Calculated properties

- ilmenite-type sodium niobate in R3̄: GGA-PBEsol volume per atom 13 Å³/atom; vs expt.: volume = 12.83 Å³/atom (diffraction)
- ThMg₃ in P6₃/mmc: r²SCAN volume per atom 26 Å³/atom
- Na₃Ba₂Cu₂ in R3̄m: rev-vdW-DF2 volume per atom 38 Å³/atom
- Rh₃Zn₄ in R3̄: r²SCAN volume per atom 13 Å³/atom
- IrTaO₄ in I4₁md: HSE06 volume per atom 11 Å³/atom
- B32 LiCd: r²SCAN volume per atom 19 Å³/atom
- Ag₂ZnSiTe₄ in I4̄: r2SCAN+rVV10 volume per atom 29 Å³/atom
- Bi₂Ge₂S₅ in Pnma: r2SCAN+rVV10 volume per atom 23 Å³/atom
- KBaBAs2O8 in Cc: r²SCAN volume per atom 16 Å³/atom
- La2Al2Ge in Cmcm: r²SCAN volume per atom 26 Å³/atom
- silver selenide in Pnma: r²SCAN volume per atom 20 Å³/atom; vs expt.: Ag2Se (P212121): volume = 19.80 Å³/atom (diffraction)
- Zn₂Ti₅N₃ in R3̄m: r²SCAN volume per atom 12 Å³/atom